Computed values

As measured, Fe5SiB2 (I4/mcm) has a net moment of 1.13 μB/atom (at 5 K, from the magnetisation in 5 T, on a polycrystal).
Task: estimate the r²SCAN result for tetragonal Fe₅SiB₂ (I4/mcm).
Answer: max. atomic moment 2.57 μ_B, μ_0M 1.67 T, absolute spin polarisation at the Fermi level 38 % and energy gain of the FM state over the most stable alternative spin configuration 32 meV per magnetic atom

Task: estimate the r²SCAN result for monoclinic ScHf₅N₃ (scandium hafnium nitride) (C2/m).
Answer: formation energy per atom -1.35 eV atom⁻¹

Q: What does r²SCAN give for orthorhombic Y₆Ni₂Pt intermetallic (Immm)?
A: The bulk modulus is 67 GPa.

Q: What does HSE give for orthorhombic Na₅YO₄ (sodium yttrium oxide) (Pbca)?
A: The calculated band-gap energy is 3.89 eV.